First-principles data

Calculations on RhCo₄ [No. 166] with r²SCAN yield a volume of 11.6 Å^3/atom. With PET-OMAD-S (machine-learned potential), we obtain for Pd₄Se [No. 43] a volume of 15.4 Å^3/atom. Calculations on MnRuSe2 [P-4m2] with rVV10 yield a volume of 20.7 Å^3/atom. With GGA-PBEsol, we obtain for double perovskite CaHe₂ZrF₆ a volume of 15.5 Å^3/atom. With r²SCAN, we obtain for La3Ag4Sn2Ge2 [C2/m] a volume of 23.7 Å^3/atom. Calculations on Co₂Al₅ [No. 166] with EAM (force field) (remark: doubtful: it relaxed to a cell whose proportions differ from the given one's by over 8%) yield a volume of 15.0 Å^3/atom. Measurements on Co2Al5 (P63/mmc) find a volume of 13.67 Å³/atom (diffraction). With rVV10, we obtain for Hf₃S₄SeTe [No. 8] a volume of 25.0 Å^3/atom. Calculations on calcium hexafluorotitanate (CaTiF₆) [No. 225] with HSE yield a volume of 17.6 Å^3/atom. Experimentally, CaTiF6 (R-3m) has a volume of 16.99 Å³/atom (diffraction). With PET-OMAD-S (machine-learned potential), we obtain for In₂Al₃P₅ [No. 160] a volume of 22.4 Å^3/atom. Calculations on Ba₃O [No. 67] with r²SCAN yield a volume of 55.6 Å^3/atom. Calculations on Nb₃N [No. 62] with PET-MAD-S 1.6 (machine-learned potential) yield a volume of 15.2 Å^3/atom. Calculations on WAlO₄ [No. 12] with HSE yield a volume of 9.8 Å^3/atom. Experiment gives WAlO4 (C2/m) a volume of 9.78 Å³/atom (diffraction). With r²SCAN, we obtain for SrFeRuO₆ [No. 149] a volume of 13.2 Å^3/atom. With r²SCAN, we obtain for Ru₅Rh [No. 155] a volume of 13.5 Å^3/atom. Calculations on Sn₃Ge₂Si [No. 8] with GGA-PBEsol yield a volume of 27.8 Å^3/atom. Calculations on Ti₃Ag₂Al [No. 123] with GGA-PBEsol yield a volume of 16.1 Å^3/atom.